Simulation summary

| Crystal | Space group | Case | Theory | Remark | Result | measured |
|---|---|---|---|---|---|---|
| cubic perovskite caesium lead bromide | - | - | HSE06@PBE | - | computed smallest direct gap 2.386 eV | - |
| rhombohedral LiAgF2 | R-3m | - | HSE06@PBE | - | computed smallest direct gap 5.037 eV | - |
| β-carborundum | - | - | SCAN | - | computed smallest direct gap 5.066 eV | smallest direct gap = 5.8 eV (3C, X5v-X1c critical point transition, assigned with band calculation, reflectivity) |
| trigonal SnSSe | P-3m1 | at 2 GPa | HSE06@PBE | - | computed smallest direct gap 1.559 eV | - |
| InAl3O6 | Pm | - | GW (G0W0 from PBE) | - | computed smallest direct gap 4.407 eV | - |
| orthorhombic CdHgSeTe | Pmm2 | +3.6% shear strain between [001] and [010] | HSE06 | doubtful: the step to a band edge, which was taken from another method's bands, may not hold here | computed smallest direct gap 0.219 eV | - |
| cubic Y4MgZnS8 | F-43m | at 0.5 GPa | HSE06@PBE | - | computed smallest direct gap 2.203 eV | - |
| BaPbZr2O6 | Amm2 | - | PBEsol | - | computed smallest direct gap 3.748 eV | - |
| matlockite-type BaFCl | - | - | r²SCAN+D4 | - | computed smallest direct gap 5.943 eV | - |
| InGa4N5 | R3m | -1.5% biaxial strain in the (0001) plane | r²SCAN | - | computed smallest direct gap 1.072 eV | InGa4N5 (alloy, P63mc): band gap = 2.66 eV (film, 45 nm, band-edge photoluminescence peak) |
| InGaSe2 | - | sheet, +2% uniaxial strain along a shortest lattice vector, other dimensions held | GLLB-SC | - | computed smallest direct gap 2.661 eV | - |
| monoclinic MnSb2Se4 | C2/m | spins alternating (001) planes | HSE03 | - | computed smallest direct gap 1.171 eV; largest spin moment on one atom 4.476 μB | - |